Calculated properties

When TaW2ReS8 [P2/m] is calculated with rev-vdW-DF2, the enthalpy of formation is -0.7 eV/atom. When L12 NbIr3 is calculated with DFT-PBE, the enthalpy of formation is -0.6 eV/atom. We ran PBE+U on GdNiCu8Ge2 [I41/amd] and found that its enthalpy of formation is -0.2 eV/atom. When rhombohedral LaGaO3 is calculated with DFT-r2SCAN, the enthalpy of formation is -3.0 eV/atom. When GeSn4 [R-3m] is calculated with TPSS (remark: doubtful: it includes the strain energy of another functional's geometry), the enthalpy of formation is 0.0 eV/atom. We ran PBEsol+D3(BJ) on AgCuO [Cmme] (remark: doubtful: it includes the strain energy of another functional's geometry) and found that its enthalpy of formation is -0.1 eV/atom. When Ta2Nb2WGe5 [R-3m] is calculated with DFT-PBEsol, the enthalpy of formation is 0.1 eV/atom. When Cr3PtSeTe3 [P3m1] is calculated with revTPSS (remark: doubtful: it includes the strain energy of another functional's geometry), the enthalpy of formation is -0.1 eV/atom. We ran DFT-PBE on CuGaW2O8 [C2/c] (remark: doubtful: it includes the strain energy of another functional's geometry) and found that its enthalpy of formation is -1.8 eV/atom. We ran WC on AlB2-type ScB2 [P6/mmm] and found that its enthalpy of formation is -0.9 eV/atom. Measurements on ScB2 (P6/mmm) find a formation enthalpy of -307 kJ/mol (298 K, solute-solvent drop calorimetry). We ran PET-MAD-S 1.6 (machine-learned potential) on WTi3Si4 [Pmm2] and found that its enthalpy of formation is -0.4 eV/atom. When CoZrNi2Si4 [Pm] is calculated with DFT-r2SCAN (remark: doubtful: it includes the strain energy of another functional's geometry), the enthalpy of formation is -0.4 eV/atom.